DFT results

Q: What does LDA give for tetragonal SiS2 [I-42d] (on the lattice of GeS2) (remark: without LO-TO splitting)?
A: The maximum zone-center phonon frequency (no LO-TO splitting) is 523 1/cm.
Measurements on unstrained SiS2 (bulk chain structure of edge-sharing tetrahedra, Ibam) find a highest zone-centre phonon of 630 cm⁻¹ (Raman).

Task: estimate the GGA-PBEsol result for C2 Mo3 Si1 [P6₃/mmc] (remark: without LO-TO splitting).
Answer: maximum zone-center phonon frequency (no LO-TO splitting) 627 1/cm